{"formula": "PdNiCu", "sg": "#107", "case": "neutral copper vacancy (VCu), periodic cell with 27 atoms", "xc": "r2SCAN", "DOS near E_F (about ±0.4 eV) [states/eV per atom]": 0.947, "spin polarisation in the vicinity of the Fermi level [%]": -61.70, "highest spin magnetic moment among all atomic sites [Bohr magnetons]": 0.841}
{"formula": "Ba₂In", "sg": "#62", "case": "(0 1 0) slab, thickness t = 8.8 Å", "xc": "r2SCAN", "DOS near E_F (about ±0.2 eV) [states/eV per atom]": 1.132}
{"formula": "LaIBr", "sg": "P21/m", "xc": "r²SCAN+D3(BJ)", "compression modulus [GPa]": 17}
{"formula": "TiTe", "sg": "#62", "measured": "TiTe (P63/mmc): volume = 20.34 Å³/atom (diffraction)", "xc": "PBEsol", "V/N [Å^3/atom]": 20.6}